Calculated properties

compound  space group  system  experiment  functional  remark  calculated bandgap [eV]
Ga2BaSi2O8  No. 15  -  -  r2SCAN0  -  7.2
InTlP2Se6  No. 2  -  -  HSEsol  -  2.3
B1 AgCl  -  at the r²SCAN equilibrium geometry  band gap 3.2 eV (rock-salt, 300 K, indirect)  LAK  -  1.9
carlinite (Tl2S)  -  r2SCAN+rVV10 optimized structure  band gap 1.12 eV (anti-CdI2-type superstructure, optical absorption)  r2SCAN with spin-orbit coupling  -  1.1
rhombohedral Sb2Te3  No. 166  r2SCAN+rVV10 optimized structure  band gap 0.3 eV (tetradymite, 298 K)  HLE17  -  0.4
α-MgH2  -  -  -  vdW-DF-cx  -  3.8
ferroelectric Sn2P2S6  -  at the r²SCAN equilibrium geometry  -  DD-RSH-CAM with spin-orbit coupling  -  3.1
inverse spinel Ga2CoO4  No. 74  -  Ga2CoO4 (spinel, Fd-3m): optical gap 3.55 eV (single crystal, pseudo-direct, optical absorption)  r2SCAN0  -  4.0
Sr4V2O4(Se2O5)(SeO3)4  Fdd2  -  band gap 2.66 eV (powder, UV-vis diffuse reflectance)  B3LYP  -  4.5
KH3Se2O6  No. 60  r2SCAN+rVV10 optimized structure  optical gap 4.88 eV (single crystal, 293 K, optical absorption edge)  CAM-B3LYP  -  9.3
2H-WSe2  -  -  band gap 1.2 eV (layer-type)  revPBE  it relaxed far from the starting structure  1.5
SnAg8Se6  No. 31  at the r²SCAN equilibrium geometry  band gap 0.83 eV (optical absorption edge)  hybrid DFT (HSE06)  it relaxed far from the starting structure  0.8